tetragonal Bi₃S₃O₂ (space group I4/mmm, tetragonal), -3% [100] uniaxial strain; r²SCAN+D3(BJ)-ATM; volume per atom: 20.4 Å^3/atom [expt.: unstrained Bi3S3O2 (I4/mmm): volume 20.31 Å³/atom (diffraction)]
rhombohedral SrBa₂B₂O₆ (space group R3̄m, rhombohedral); AM05; volume per atom: 14.9 Å^3/atom
monoclinic Rb₄HClBr₂ (space group P2/m, monoclinic); r2SCAN; volume per atom: 37.1 Å^3/atom
tetragonal PdBa₂H₄ (space group I4/mmm, tetragonal); PBEsol; volume per atom: 16.8 Å^3/atom
HgZn3S4 (space group Cm); WC; volume per atom: 20.5 Å^3/atom
cubic Li₂RbSb (space group Fm3̄m, cubic); HSE12; volume per atom: 25.1 Å^3/atom
SnPbCd2SeTe3 (space group Pm); r²SCAN+rVV10; volume per atom: 33.6 Å^3/atom
tetragonal Cu₃WMg₂ (space group P4/mmm, tetragonal); r²SCAN+D3(BJ); volume per atom: 14.0 Å^3/atom